Simulation summary

[GGA-PBEsol] WMo2S4Se2, sheet: electron affinity = 3.9 eV
[GGA-PBE] rhombohedral Ga3InPSb3 (R3m, rhombohedral): formation energy = -0.1 eV/atom
[GGA-PBEsol] monoclinic SnGa4O8 (C2/m, monoclinic), Ga-site Al (4-fold site), 1-in-8 replacement: theoretical widest gap near the Fermi level = 2.291 eV, theoretical gap between filled and empty levels = 2.291 eV
[GGA-PBEsol] trigonal SnCs2F6 (P-3m1, trigonal), (11-20) surface plane, 6.3 Å slab: ionization potential = 7.7 eV
[LDA] hexagonal BN (P-6m2, hexagonal), 2D form, number of layers: 1: electron affinity = 1.5 eV [measured: BN (cubic, F-43m): electron affinity -0.3 eV]
[GGA-PBE] RhPt (R-3m), (11-20) surface, 8.3 Å film: work function = 5.1 eV
[r²SCAN] trigonal AlInP2 (P3m1, trigonal), (11-20) surface plane, 18.0 Å slab: ionization potential = 5.5 eV
[PET-OMAD-S (machine-learned potential)] zincblende BeSe (F-43m, cubic): volume = 17 Å³/atom
[GGA-PBEsol] tetragonal NbSiAs (P4/nmm, tetragonal): lattice constant a = 3.475 Å, lattice constant c = 7.875 Å, density = 6.843 g/cm³, mean distance to the nearest neighbour = 2.595 Å, shortest distance between two atoms = 2.457 Å [measured: a = 3.491, c = 7.899 Å]
[revPBE] tetragonal Na2BrF (P4/mmm, tetragonal): shear modulus (Hill average) = 13.11 GPa, Young's modulus (Hill average) = 32.53 GPa, energy of mixing from NaF and NaBr in the Fm-3m structure = 176.2 meV/atom, Poisson's ratio (Hill average) = 0.241, longitudinal speed of sound in a polycrystal = 3.832 km/s, transverse speed of sound in a polycrystal = 2.239 km/s
[MACE-MPA-0+D3(BJ) (machine-learned potential)] monoclinic SnGe2N4 (P21/m, monoclinic), (010) surface plane, 4.8 Å slab: surface energy = 1.7 J/m2
[GGA-PBE] hexagonal HgLiNa (P-6m2, hexagonal): lattice constant a = 4.916 Å, lattice constant c = 3.462 Å
[LDA] rhombohedral BiNaS2 (R-3m, rhombohedral), (11-20) surface plane, 8.0 Å slab: surface energy = 0.6 J/m2
[LAK] triclinic Al5InAs6 (P1, triclinic), neutral Li interstitial, 24-atom supercell, elemental reference states (remark: doubtful: it includes the strain energy of another functional's geometry): formation energy = 1.1 eV
[GGA-PBE] rhombohedral Al7Au3Lu (R-3c, rhombohedral), Au-site Cd, 1-in-12 replacement: substitution energy = 2.0 eV
[LAK] ZrSi4GeN8 (I-4) (remark: doubtful: it includes the strain energy of another functional's geometry): energy of mixing from Si2GeN4 and ZrSi2N4 in the I-42d structure = 70.59 meV/atom
[GGA-PBEsol] monoclinic Ga3PAs2 (Cm, monoclinic), P-site Ge, 1-in-6 replacement (remark: doubtful: it includes the strain energy of another functional's geometry): substitution energy = 1.4 eV
[GGA-PBE] orthorhombic Ti2ZrHfO8 (Imm2, orthorhombic), Ti-site Ta (site 1 of 2), 1-in-6 replacement: net spin moment of the cell = 0.999 μB, largest spin moment on one atom = 0.230 μB
[HSE06] MnNiCl4, sheet: magnetic moment = 1.2 μB/atom
[r2SCAN+D4] orthorhombic Au3K2 (Immm, orthorhombic), (100) surface plane, 9.7 Å slab (remark: doubtful): work function = 2.8 eV
[GGA-PBEsol] Ti2Ag (I4/mmm), Au substituting for Ag, 1 in 9: density of states within about 0.4 eV of the Fermi level = 0.750 states/eV per atom
[GGA-PBEsol] CoNiSe4 (P2/m), (110) surface, 8.7 Å film: density of states within about 0.2 eV of the Fermi level = 0.802 states/eV per atom
[LDA (VWN)] rhombohedral InSe (R3m, rhombohedral), 2D form, number of layers: 3: theoretical band gap = 0.6 eV [measured: InSe (gamma, layered, R3m): optical gap 1.9 eV (few layers, 2 layers, photoluminescence)]
[GGA-PBE] monoclinic AlGa2InSbAs3 (Cm, monoclinic): bulk modulus = 53 GPa